Calculated properties

cubic ZnCd3O4 (P-43m, cubic) (-1% equibiaxial strain in (111)) was studied in LDA, where its volume per atom equals 14.4 Å³/atom.
orthorhombic Ag5CuSb2 (Pmm2, orthorhombic) was studied in PBE, where its volume per atom equals 19.1 Å³/atom.
monoclinic Pd4GeSi (C2/m, monoclinic) (-1.2% equibiaxial strain in (001)) was studied in MACE-MPA-0 (machine-learned potential) (remark: doubtful), where its volume per atom equals 16.1 Å³/atom.
Within SevenNet-0 (machine-learned potential), monoclinic Mo3MnN4 (P2/m, monoclinic) is found to have a volume per atom of 9.9 Å³/atom.
SiGeP2O (P21) was studied in r²SCAN, where its volume per atom equals 19.2 Å³/atom.
Within PBEsol, trigonal Ti2Mo3Ni (P3m1, trigonal) (pressurized to 5 GPa) is found to have a volume per atom of 14.6 Å³/atom.
C15 CaPd2 (Fd-3m, cubic) was studied in SCAN, where its volume per atom equals 18.5 Å³/atom.
trigonal HfTa5C6 (P-3m1, trigonal) (-1.2% uniaxial deformation along [0001]) was studied in PET-OMat-S (machine-learned potential), where its volume per atom equals 11.4 Å³/atom.
antiperovskite Sc3PbB (pressurized to 6 GPa) was studied in LDA, where its volume per atom equals 18.0 Å³/atom. When Sc3PbB (Pm-3m) at ambient pressure is measured, the volume is 19.75 Å³/atom (diffraction).
β-tin Si (I41/amd, tetragonal) (-2.4% uniaxial deformation along [110]) was studied in PBEsol, where its volume per atom equals 14.8 Å³/atom. In the lab, unstrained Si (Fd-3m) shows a volume of 20.02 Å³/atom (diffraction).
trigonal CoIr3Ni2Si3 (P3m1, trigonal) was studied in PBEsol, where its volume per atom equals 13.5 Å³/atom.
tetragonal HfTiO4 (P4/nbm, tetragonal) (-0.8% equibiaxial strain in (001)) was studied in PBEsol, where its volume per atom equals 10.1 Å³/atom.
Within PBE, cubic Ru4N (Pm-3m, cubic) is found to have a volume per atom of 12.7 Å³/atom.
orthorhombic SnGe (Imm2, orthorhombic) (+1% uniaxial deformation along [010]) was studied in PBEsol, where its volume per atom equals 28.7 Å³/atom.
BaFe2SnO6 (R32) was studied in rigid-ion Morse (force field), where its volume per atom equals 12.0 Å³/atom.
rhombohedral LiNbO3 (R3c, rhombohedral) was studied in PW91, where its volume per atom equals 10.9 Å³/atom. As measured, LiNbO3 (R3c) has a volume of 10.55 Å³/atom (diffraction).
Within PBEsol, cubic NiCo2S4 (Fd-3m, cubic) is found to have a volume per atom of 13.9 Å³/atom.
GeSi2N4 (Pm) (+0.8% uniaxial strain along [001]) was studied in SevenNet-0+D3(BJ) (machine-learned potential), where its volume per atom equals 11.1 Å³/atom.
CuAu-ordered InGaSb2 was studied in PET-OMat-S (machine-learned potential), where its volume per atom equals 33.2 Å³/atom.
Within r²SCAN, rock-salt PbTe (Fm-3m) is found to have a volume per atom of 34.7 Å³/atom. In experiments on it, the volume is 29.18 Å³/atom (diffraction).
purple plague (AuAl2) was studied in PBEsol, where its volume per atom equals 18.0 Å³/atom. When it is measured, the volume is 18.00 Å³/atom (diffraction).
Within PBEsol, CoGe (P63/mmc) is found to have a volume per atom of 13.3 Å³/atom.
Within optB88-vdW, hexagonal WMoO4 (P-6m2, hexagonal) (-1% equibiaxial strain in (0001)) is found to have a volume per atom of 11.3 Å³/atom.
orthorhombic In5P2As3 (Imm2, orthorhombic) (+2% equibiaxial strain in (010)) was studied in PBE, where its volume per atom equals 29.1 Å³/atom.
Within PBE, orthorhombic Ga4AlSb5 (Imm2, orthorhombic) is found to have a volume per atom of 30.1 Å³/atom.
tetragonal Nb2NiC2 (P4/mbm, tetragonal) was studied in PBE, where its volume per atom equals 10.8 Å³/atom.
monoclinic ZrTiSe3Te (P21/m, monoclinic) was studied in rev-vdW-DF2, where its volume per atom equals 24.4 Å³/atom.
beta-Ge3N4 (P63/m) (+1.5% biaxial strain in the (0001) plane) was studied in PBEsol, where its volume per atom equals 12.7 Å³/atom.
Within PBEsol, CuCd (Pm-3m) is found to have a volume per atom of 15.3 Å³/atom.
Within PBEsol, Hf2GeSiO8 (Pm) is found to have a volume per atom of 10.5 Å³/atom.
Within rev-vdW-DF2, rhombohedral GaB4As5 (R3m, rhombohedral) is found to have a volume per atom of 15.5 Å³/atom.
cubic Co3O4 (+1.6% equibiaxial strain in (111)) was studied in PET-OMat-S (machine-learned potential), where its volume per atom equals 9.8 Å³/atom. Experimentally, unstrained Co3O4 (Fd-3m) has a volume of 9.43 Å³/atom (296 K, diffraction).